Simulation summary

Measurements on BaSnO3 (Pm-3m) find a band gap of 2.97 eV (cubic perovskite, single crystal, 300 K, STEM-EELS). When cubic BaSnO3 is calculated with HSE06 hybrid DFT, the theoretical widest DOS gap near the Fermi level EF is 2.455 eV and the theoretical E_LUMO − E_HOMO is 2.455 eV. We ran HSE06@PBE on a neutral chlorine vacancy (site 2 of 2) in CsRbO6Cl2 [R3m] (supercell of 30 atoms) (remark: doubtful) and found that its theoretical widest DOS gap near the Fermi level EF is 3.256 eV. When Mg4SeTe3 [P-4m2] is calculated with HSE06@PBE, the theoretical widest DOS gap near the Fermi level EF is 3.032 eV and the theoretical E_LUMO − E_HOMO is 3.032 eV. When MgZn5Te6 [P1] is calculated with HSE06@PBE, the theoretical widest DOS gap near the Fermi level EF is 2.215 eV and the theoretical E_LUMO − E_HOMO is 2.215 eV. Experimentally, MoSe2 (P63/mmc) has a band gap of 1.1 eV (2H, indirect, bulk). We ran HSE06 hybrid DFT on 2H-MoSe2 [P6_3/mmc] and found that its theoretical widest DOS gap near the Fermi level EF is 1.225 eV and its theoretical E_LUMO − E_HOMO is 1.225 eV. When a substitutional sulfur impurity at the phosphorus site in Sr3BPO3 [P6_3/mmc] (12.5% S substitution) is calculated with DFT (PBEsol) (remark: doubtful: the moment doesn't fit the electron count, so bands are partly filled on this k-mesh), the theoretical widest DOS gap near the Fermi level EF is 1.814 eV and the theoretical E_LUMO − E_HOMO is 0.000 eV. When Si2GeN4 [P1] is calculated with r2SCAN meta-GGA, the theoretical widest DOS gap near the Fermi level EF is 4.334 eV and the theoretical E_LUMO − E_HOMO is 4.334 eV. As measured, unstrained NaSnP (P63mc) has a band gap of 0.95 eV (powder, diffuse reflectance). When NaSnP [Cmc21] (under +1% of biaxial strain in the (10-10) plane (on the ordered crystal's own axes)) is calculated with HSE03, the theoretical widest DOS gap near the Fermi level EF is 0.857 eV and the theoretical E_LUMO − E_HOMO is 0.857 eV.